Calculated properties

[HSE06] CsPbI2Br perovskite (P4/mmm, #123): calculated bandgap = 1.97 eV
[r2SCAN+rVV10] cubic Ni4TiSiO8 (F-43m, #216): calculated bandgap = 2.28 eV
[PBEsol] orthorhombic InAg2Sb (Pmm2, #25): calculated bandgap = 0.00 eV
[r2SCAN0] zinc blende aluminium phosphide(110) surface, film thickness 7.7 Å: calculated bandgap = 2.97 eV [experiment: bulk AlP (F-43m): band gap 2.45 eV (300 K, indirect absorption edge)]
[r²SCAN] Ir3Rh (C2/m), (010) surface, 5.4 Å film: calculated bandgap = 0.00 eV
[HSE06@PBE] monoclinic ordered Sb2Se1.5Te1.5 (Pm, #6) (remark: doubtful: the step to a band edge, which was taken from another method's bands, may not hold here): calculated bandgap = 0.23 eV [experiment: Sb2Se1.5Te1.5 (alloy): optical gap 0.09 eV (optical properties)]
[PBE] monoclinic ordered Sb2Se0.5Te2.5(010) surface (C2/m, #12), film thickness 4.2 Å: calculated bandgap = 1.17 eV
[PBEsol] monoclinic LiAg2(001) surface (P2/m, #10), film thickness 6.9 Å: calculated bandgap = 0.00 eV
[vdW-DF-cx] rutile ZnF2 (P42/mnm): calculated bandgap = 3.53 eV [experiment: band gap 7.0 eV]
[LDA] trigonal ordered Cd0.5Zn0.5O(11-20) surface (P3m1, #156), film thickness 8.4 Å: calculated bandgap = 0.72 eV
[r²SCAN] zinc-blende InSb (F-43m), (110) surface, 13.8 Å film: calculated bandgap = 0.85 eV [experiment: bulk InSb (zincblende, F-43m): band gap 0.18 eV (298 K)]
[HSE06@PBE] beta-gallium(II) sulfide (P63/mmc, #194): calculated bandgap = 2.24 eV [experiment: band gap 2.59 eV (beta polytype, hexagonal, 77 K)]
[LDA] CuSe2 (Pa-3), (001) surface, 6.1 Å film: calculated bandgap = 0.00 eV [experiment: bulk CuSe2 (Pa-3): band gap 0 eV (a metal, no gap)]
[r²SCAN] orthorhombic TaVN2 (Amm2, #38): calculated bandgap = 0.00 eV
[HSE06] titania-II(001) surface (Pbcn, #60), film thickness 4.9 Å: calculated bandgap = 4.03 eV [experiment: TiO2 (Pbcn): band gap 3.18 eV (powder, nanostructure, valence-loss EELS and UV-VIS diffuse reflectance)]
[revPBE] rhombohedral MoSn2S6 (R-3, #148), 2D slab, 2-layer slab: calculated bandgap = 0.00 eV